Simulation summary

At the WC level, Al2In3GaN6 in Cm (remark: doubtful: it includes the strain energy of another functional's geometry) shows a mixing energy relative to Al5GaN6 and In5GaN6 in the P31m structure of 19.02 meV per atom.
At the r²SCAN level, a neutral Se-on-As antisite in LiAsSe2 in C2/m (32-atom simulation cell) shows a mean radial displacement of the defect's first coordination shell (positive outward) of 0.062 angstrom and a max. displacement of host atoms of 0.166 angstrom.
According to LDA (VWN), Sc3AlN4 in R-3m has a computed energy gap of 0.16 eV.
At the HSE06@PBE level, the neutral Te vacancy (7-fold site) in Cs2Te3 in Cc (30-atom simulation cell) shows a computed widest band gap in the vicinity of the Fermi level of 1.018 eV and a computed energy gap between occupied and unoccupied states of 1.018 eV.
According to PET-OMAD-S (machine-learned potential), In3GaN3As in Cm has an enthalpy of formation of 0.05 eV atom⁻¹.
At the optB88-vdW level, the (010) CuInSSe surface in Cc (film thickness 8.1 Å) shows a CBM depth below vacuum of 4.59 eV.
According to DFT-LDA, face-centered cubic Li has a bulk modulus B of 15 GPa. Experiment gives Li (bcc, Im-3m) a bulk modulus of 11.6 GPa (298 K).
At the GGA-PBEsol level, the (11-20) ordered In0.25Al0.75N surface in P3m1 (film thickness 4.8 Å) shows a CBM depth below vacuum of 4.14 eV.
According to MACE-MPA-0 (machine-learned potential), a neutral N interstitial in ScIn2AlN4 in Cmmm (32-atom cell, from the pure elements) has an E_f of 2.26 eV.
At the PBE+D3(BJ) level, the (100) LaAgOS surface in P4/nmm (film thickness 16.4 Å) shows a CBM depth below vacuum of 2.89 eV.
According to RPBE, rutile SnO2 in P4_2/mnm has an atomic volume of 13.3 Å³ per atom. Measurements on SnO2 (P42/mnm) find a volume of 11.91 Å³/atom (diffraction).
At the GGA-PBEsol level, a (111) film of CuNi3 (~8 Å thick, outermost Cu replaced by Pt) shows a mean nearest-neighbour distance of 2.453 angstrom, a thickness d from the bottommost to the topmost atom of 6.210 angstrom and a minimum distance d_min from a substitution site to any atom in the rest of the slab of 2.466 angstrom.
According to GGA-PBEsol, InGaS3 in R3c has a bulk modulus B of 87 GPa.
According to DFT-LDA, the (010) Si2GeN4 surface in P2_1/m (film thickness 4.4 Å) has an ionisation energy of 6.15 eV.
According to GGA-PBEsol, In4P2AsSb in Cm has an enthalpy of formation of -0.13 eV atom⁻¹.
According to PBE+D3(BJ), a (100) film of SrZnPF (around 8 Å in thickness) has a CBM depth below vacuum of 2.56 eV.
According to GGA-PBEsol, Sb at the Ge position (site 6 of 9) in ordered Ge0.75Si0.25 in P3m1 (1 out of 27) has a substitution energy of 0.79 eV.
According to GGA-PBEsol, SrCaW2O8 in I-4 (remark: doubtful: it includes the strain energy of another functional's geometry) has an enthalpy of formation of -2.69 eV atom⁻¹.
At the HSE06@PBE level, the (100) surface of YAP (YAlO3) (film thickness 10.7 Å) shows an ionisation energy of 7.57 eV.
At the GGA-PBEsol level, Cr at the Mn position in MgMnS3 in R-3 (1 out of 6) (remark: doubtful: the moment doesn't fit the electron count, so bands are partly filled on this k-mesh) shows a total magnetic moment per cell of 0.889 Bohr magnetons and a maximum atom-resolved spin moment of 2.555 Bohr magnetons.
According to GGA-PBEsol, IrCoNiSi6 in Imm2 has an electronic density of states near the Fermi level (within about 0.4 eV) of 0.254 states/eV per atom.
At the PBE+D3(BJ) level, the neutral Mo vacancy (site 4 of 4) in ordered MoS0.25Se1.75 in P3m1 (36-atom simulation cell) (remark: doubtful: the moment doesn't fit the electron count, so bands are partly filled on this k-mesh) shows a total magnetic moment per cell of 0.750 Bohr magnetons and a maximum atom-resolved spin moment of 0.122 Bohr magnetons.
At the HSE level, HfZrGe2O8 in P2 shows a computed energy gap of 5.37 eV.
According to GGA-PBEsol, Ba6N2AsP in Fm-3m has a computed energy gap of 0.00 eV.